First-principles data

When IrSb3 (Im-3) is measured, the formation enthalpy is -182 kJ/mol (powder, high-temperature direct synthesis calorimetry).
Task: estimate the r²SCAN+D4 result for IrSb3 (Im-3, #204).
Answer: formation energy -0.4 eV/atom

Measurements on FeTe2 (Pnnm) find a formation enthalpy of -17.3 kcal/mol (ε, 298 K).
Q: What does AM05 give for marcasite FeTe2 (Pnnm, #58)?
A: The formation energy is -0.2 eV/atom.

Measurements on SrPbO3 (Pnma) find a formation enthalpy of -949.4 kJ/mol (powder, 298.15 K, isoperibol solution calorimetry in 6M HCl).
Task: estimate the RPBE result for orthorhombic SrPbO3.
Answer: formation energy -1.5 eV/atom

Measurements on TlSe (I4/mcm) find a formation enthalpy of -14.57 kcal/mol, or -0.3159 eV/atom (298 K).
Q: What does PET-OMATPES (a learned potential that was trained on r²SCAN), at its own relaxed structure and not DFT's give for tetragonal TlSe (I4/mcm, #140)?
A: The formation energy is -0.4 eV/atom.

Task: estimate the revPBE+D3 result for tetradymite-type Sb2Te2Se.
Answer: formation energy -0.2 eV/atom

As measured, AlSb (F-43m) has a formation enthalpy of -50.4 kJ/mol, or -0.261 eV per atom.
Q: What does HSE06+D3 give for AlSb?
A: The formation energy is -0.2 eV/atom.

When GdAlO3 (Pnma) is measured, the formation enthalpy is -1785 kJ/mol (perovskite, 298 K).
Task: estimate the r²SCANh result for GdAlO3 perovskite (Pnma, #62).
Answer: formation energy -3.6 eV/atom

Experimentally, HfPt (Cmcm) has a formation enthalpy of -226 kJ/mol (experimental value quoted from Gachon et al.).
Q: What does vdW-DF-cx give for B33 HfPt?
A: The formation energy is -1.1 eV/atom.

As measured, YAlO3 (Pnma) has a formation enthalpy of -1813.4 kJ/mol (perovskite, 298 K).
Q: What does MS2 give for YAlO3 (Pnma)?
A: The formation energy is -3.5 eV/atom.

Q: What does SCAN give for In2BP3O12 (P63/m, #176)?
A: The formation energy is -2.3 eV/atom.

Measurements on AuCl3 (P21/c) find a formation enthalpy of -117.6 kJ/mol (298.15 K).
Q: What does HSE06, corrected for spin-orbit coupling give for AuCl3 (P21/c, #14)?
A: The formation energy is -0.3 eV/atom.

Q: What does r2SCAN meta-GGA give for VCo3 (P63/mmc)?
A: The formation energy is 0.0 eV/atom.

As measured, AlN (hexagonal, P63mc) has a formation enthalpy of -318 kJ/mol (298.15 K).
Q: What does revPBE+D3 give for zincblende AlN?
A: The formation energy is -1.4 eV/atom.

Task: estimate the BEEF-vdW result for HoAu3 (Pmmn, #59).
Answer: formation energy -0.7 eV/atom

Q: What does GGA-PBE give for B2 TmCd?
A: The formation energy is -0.3 eV/atom.

Experiment gives Ta5Si3 (I4/mcm) a formation enthalpy of -76 kcal/mol (298 K).
Q: What does rVV10 give for α-Ta5Si3 (I4/mcm)?
A: The formation energy is -0.5 eV/atom.